First-principles data

| Crystal | Symmetry | Case | Method | Result | experiment |
|---|---|---|---|---|---|
| B2NP | R3m | +3% biaxial strain in the (0001) plane, other dimensions held | GGA-PBE | strain energy per atom 24.06 meV atom⁻¹; half-trace of the in-plane stress tensor (compression negative) 13.75 GPa | - |
| CaF2-type NiSi2 | - | - | GGA-PBE | a-axis length 5.444 Å; crystallographic density Dx 4.728 g cm⁻³; mean nearest-neighbour (NN) spacing 2.358 Å; shortest Si–neighbor distance in the first coordination shell 2.358 Å; maximum first-shell Si–neighbour separation r_max 2.358 Å | a = 5.395 Å (fluorite), density 4.859 g/cm³ (C1, X-ray) |
| Cu2GeSe3 | Cm, no. 8 | - | SevenNet-l3i5 (machine-learned potential) | average volume per atom 22.4 Å³/atom | Cu2GeSe3 (Cc): volume 21.48 Å³/atom (293 K, diffraction) |
| Zn4S3Se | P3m1, no. 156 | (11-20) plane strained biaxially by +1.5%, remaining dimensions unchanged | GGA-PBEsol | lowest ω_opt(Γ) (< 0 if imaginary) 45.84 cm-1; average high-frequency dielectric constant 6.386; static refractive index n(0) averaged over directions 2.527 | - |
| GeSe | - | 2D form, +0.75% in-plane biaxial strain | DFT-LDA | strain energy per atom 0.402 meV atom⁻¹; mean in-plane stress (σxx + σyy)/2 (negative in compression) 0.319 N/m | - |
| Fe5Co2Ni3 | P2/m, no. 10 | +1% axial strain in the [010] direction | PET-OMat-S (machine-learned potential) | strain energy per atom 0.406 meV atom⁻¹; tension-positive uniaxial stress 1.063 GPa | - |
| Fe4Co3Pt | P4/mmm, no. 123 | constrained to the Fe4Co3Ni lattice | AM05 | net spin moment 2.04 μB/atom | - |
| orthorhombic-I HfO2 | Pbca | - | SevenNet-l3i5 (machine-learned potential) | energy per atom referenced to the Pca21 structure -19.25 meV atom⁻¹ | - |
| MgCdSSe | P3m1 | - | GGA-PBE | low-frequency dielectric constant 8.7 | - |
| SnTe2 | - | 2D form | r²SCAN | electron affinity χ 5.37 eV | - |
| LaInO3 | P3m1, no. 156 | - | GGA-PBEsol | crystallographic density Dx 7.034 g cm⁻³; mean nearest-neighbour (NN) spacing 2.256 Å; a-axis length 3.736 Å; c lattice constant 5.892 Å; avg. NN distance at the In site (4 neighbors) 2.163 Å | - |
| PdNiSi | P-62m | +1% biaxial strain in the (11-20) plane | rVV10 | DOS near EF (about ±0.2 eV) 0.252 states/eV per atom | - |
| Ge3Si5C4 | Pm, no. 6 | 10 GPa | GGA-PBE | DOS near EF (about ±0.4 eV) 0.176 states/eV per atom | - |
| TiAl3-type VPd3 | - | - | GGA-PBEsol | net spin moment 0.08 μB/atom | - |
| InP3O9 | Cc, no. 9 | (001) plane strained biaxially by +1.6%, remaining dimensions unchanged | PBE+D3(BJ) | effective mass of electrons 0.64 m_0 | - |
| CrSBr | - | 2D form | GGA-PBE | largest on-site spin moment 2.630 μ_B | - |